First-principles data

According to HSE, the Zn$_{Ga}$ defect in ordered CuGaSe$_{0.5}$Te$_{1.5}$ (space group C2) (1 in 8) has a ΔE$_{sub}$ of 0.46 eV. Experimentally, Cu3Mo2O9 (monoclinic P2_1/m, P21/m) has an ordered moment of 0.5 μB (for Cu, 1.6 K, neutron powder diffraction). According to N12-SX, Cu3Mo2O9 (space group P-1) has a computed largest gap near E$_{F}$ of 3.091 eV, a computed E$_{gap}$ (HOMO-LUMO) of 3.091 eV and a largest on-site spin moment of 0.742 μ_B.